Simulation summary

LAK run on zinc-blende GaN in F-43m finished: calculated min. direct gap = 2.329 eV; vs expt.: band gap 3.23 eV (cubic, 300 K)
r2SCAN run on Ge2N2O in Imm2, -0.8% biaxial strain in the (001) plane finished: calculated min. direct gap = 3.705 eV
HSE06 run on Ca2SSe in P4/mmm finished: calculated min. direct gap = 3.212 eV
DD-RSH-CAM run on RbLiHgTe in #216 finished: calculated min. direct gap = 1.987 eV
HSE06 run on Hf3Si4C7 in #160 finished: calculated min. direct gap = 1.738 eV
HSE06 run on MgZn5S4Se2 in P3m1, on the lattice of CdZn5S4Se2 finished: calculated min. direct gap = 2.726 eV
HSE06 run on KLiO in #64, +0.75% shear strain between [100] and [010] finished: calculated min. direct gap = 4.125 eV
HSE06 run on BeGa2SiN4 in I-42m, on the lattice of BeAl2SiN4 finished: calculated min. direct gap = 5.126 eV
DD-r2SCANH run on CsPb2F5 in #139, -1.6% uniaxial strain along [100] finished: calculated min. direct gap = 6.415 eV
EV93 run on Hf3TiRh4P4 in #215, on the lattice of Hf3TiRh4As4 finished: calculated min. direct gap = 1.048 eV
PBEsol run on SrZnO2 in #166 finished: calculated min. direct gap = 3.024 eV; vs expt.: SrZnO2 (Pnma): band gap 3.95 eV (nanostructure, optical absorption edge)
r2SCAN+SOC run on BiBr3 in #12 finished: calculated min. direct gap = 2.146 eV
HSE06 run on Ga2Al2N3As in #35, on the lattice of Ga2Al2N3P finished: calculated min. direct gap = 0.397 eV
GLLB-SC run on MgSe2 in #58 finished: calculated min. direct gap = 2.325 eV
DD-r2SCANH run on dehydroxylated pyrophyllite (Al2Si4O11) in #2 finished: calculated min. direct gap = 8.808 eV
HSE06 run on In5GaN6 in #156 finished: calculated min. direct gap = 0.875 eV
r2SCAN+D3(BJ) run on In2SeS in #8, +1% uniaxial strain along [010] finished: calculated min. direct gap = 1.747 eV
r2SCAN+rVV10 run on LuTaO4 in #36 finished: calculated min. direct gap = 4.386 eV
PBEsol run on K2BaMo2O8 in R-3m, -1% uniaxial strain along [1-100] finished: calculated min. direct gap = 4.580 eV
evGW0@r2SCAN run on Tl3H2F in I4/mmm finished: calculated min. direct gap = 1.716 eV
LAK run on ScAlN2 in #166, at 16 GPa finished: calculated min. direct gap = 3.185 eV
SCAN+rVV10 run on RbLiS in #187 finished: calculated min. direct gap = 2.842 eV
LDA run on Al2S3 in I41md finished: calculated min. direct gap = 2.862 eV; vs expt.: Al2S3 (P61): band gap 4.1 eV
M06-SX run on NaSr2LaSe4 in #10, -1% biaxial strain in the (001) plane finished: calculated min. direct gap = 2.436 eV
HSE06 run on SnSTe in I212121, -3% uniaxial strain along [100] finished: calculated min. direct gap = 1.782 eV, strain energy = 1.719 meV/atom, applied uniaxial stress (σ > 0 for tension) = -0.510 GPa
LDA run on InGaP2 in #65, at 6 GPa finished: calculated min. direct gap = 0.948 eV; vs expt.: InGaP2 (alloy, F-43m) at ambient pressure: band gap 1.9 eV (295 K)
M08-HX run on KRb3Cl4F4 in #38, +3.6% shear strain between [001] and [100] finished: calculated min. direct gap = 7.854 eV
B1WC run on CdZn3Se3Te in #156, +1.5% uniaxial strain along [11-20] finished: calculated min. direct gap = 0.629 eV
r2SCAN run on CdZn3S4 in #38 finished: calculated min. direct gap = 2.181 eV; vs expt.: Cd0.25Zn0.75S (alloy, P63mc): band gap 3.2 eV (film, optical absorption)
evGW0@r2SCAN run on cubic perovskite CsCaCl3 in Pm-3m finished: calculated min. direct gap = 8.785 eV
evGW@r2SCAN run on MgHgS2 in R3m finished: calculated min. direct gap = 1.974 eV
HSE06 run on NaAlSe2 in R3m finished: calculated min. direct gap = 3.020 eV